DFT results

When Sr2Si3O8 in P21/c is calculated with HSE06, the calculated band gap is 6.29 eV.

When Al2MgO4 in P213 is calculated with HSE06, the calculated band gap is 6.76 eV.

We ran HSE06 on Zr3AsN3 in P63/mcm and found that its calculated band gap is 0.00 eV.

We ran r²SCAN on Al2CaSiO6 in C2 and found that its calculated band gap is 5.50 eV.

We ran HSE06 on MgZnTe2 in Pna21 and found that its calculated band gap is 2.77 eV.

We ran r²SCAN on TiHf4C5 in I4/m and found that its calculated band gap is 0.00 eV.

We ran HSE06 on ZnO in Immm and found that its calculated band gap is 2.15 eV. Measurements on ZnO (adamantine, P63mc) find a band gap of 3.3 eV (300 K).

When IrTiP in F-43m is calculated with HSE06, the calculated band gap is 1.83 eV.

When Sn2Al31Sb15As16 in P1 is calculated with HSEsol, the calculated band gap is 1.37 eV.

We ran HSE06 on BiAs3O9 in P-3m1 and found that its calculated band gap is 4.47 eV.

When Al2ReSi in P42/mnm is calculated with HSE06, the calculated band gap is 0.90 eV.

When Zn2Tl3KB4O10 in P-1 is calculated with HSE06, the calculated band gap is 3.99 eV.

When Bi32Cu22PdMnLa24 in I-4 is calculated with HSE06, the calculated band gap is 0.42 eV.

When In3B7N10 in P-6 is calculated with HSE06, the calculated band gap is 0.67 eV.

We ran HSE06 on Ga18GdB5N24 in P1 and found that its calculated band gap is 3.15 eV.

When Cd3SbI3 in Cmc21 is calculated with HSE06, the calculated band gap is 1.98 eV.

We ran HSE06 on NbMgYCaO6 in P21 and found that its calculated band gap is 5.43 eV.

When beta-SnB4O7 is calculated with G0W0 with spin-orbit coupling, the calculated band gap is 5.90 eV.

We ran HSE06 on Al2ZnCuLiSe2S3 in C2221 and found that its calculated band gap is 3.21 eV.

We ran HSE06 on Os4PoTe7 in R3 and found that its calculated band gap is 0.42 eV.

We ran r²SCAN+rVV10 on SnPt2 in P4/mmm and found that its calculated band gap is 0.00 eV.

When BiGaSe3 in Ama2 is calculated with HSE06, the calculated band gap is 1.85 eV.

We ran HSE06 on CuLi7F8 in Fm-3m and found that its calculated band gap is 4.58 eV.

We ran G0W0 with spin-orbit coupling on SnTi3Pb2Ba6O18 in Cm and found that its calculated band gap is 2.05 eV.

We ran r²SCAN+rVV10 on Th2CaN3 in P-3m1 and found that its calculated band gap is 0.00 eV.

We ran HSEsol on RhBa24Sb5I30 in C2/m and found that its calculated band gap is 1.93 eV.

We ran HSE06 on Bi2SiO5 in Cmc21 and found that its calculated band gap is 4.02 eV.

When Ba7KSb3Te3 in R3 is calculated with HSE06, the calculated band gap is 1.75 eV.

We ran TASK on Dy2O3 in Pbcn (remark: 4f levels left out) and found that its calculated band gap is 5.99 eV. As measured, Dy2O3 (Ia-3) has a band gap of 5.0 eV.

When V2ScSr2TlO10 in P-1 is calculated with B3LYP, the calculated band gap is 4.82 eV.

We ran r²SCAN+rVV10 on GaCsO2 in I-42d and found that its calculated band gap is 3.99 eV.

We ran HSE06 on YLaS3 in Ibca and found that its calculated band gap is 3.18 eV. As measured, YLaS3 (P21/m) has a band gap of 2.0 eV (at an unstated temperature).